crystal, space group, system, functional, remark, result, experiment
LiUN2, I41/amd, "(001) surface, 5.5 Å film", PBEsol, -, net magnetic moment 0.25 μB/atom, -
B19 TiAu, Pmma, -, r2SCAN, -, density of states within about 0.4 eV of the Fermi level 0.751 states/eV per atom; spin polarisation near the Fermi level 19.02 %; largest spin moment on one atom 0.974 μB, "ordered moment 0.15 μB (for Ti, at 2 K, by neutron diffraction, on a polycrystal)"
K4NiO4, C2/m, -, LDA, -, net magnetic moment 0.22 μB/atom, -
MgPbSn4Se6, P2/m, "neutral O_{i} defect, 24-atom cell, from the pure elements", vdW-DF2, doubtful: it includes the strain energy of another functional's geometry, formation energy -0.86 eV, -
ZrTi2VN4, R-3m, "(11-20) surface, 6.0 Å film", HISS, -, work function 2.97 eV, -
Y6RuSb2, P-62m, -, r2SCAN, -, lattice constant a 8.223 Å; lattice constant c 4.203 Å, -
TaNbW4, P-3m1, -, r²SCAN+SOC, doubtful: it includes the strain energy of another functional's geometry, formation energy -0.07 eV/atom, -
Pt2Ag3, I4/mmm, "(101) surface, 8.3 Å film", r2SCAN, -, surface energy 1.31 J/m2, -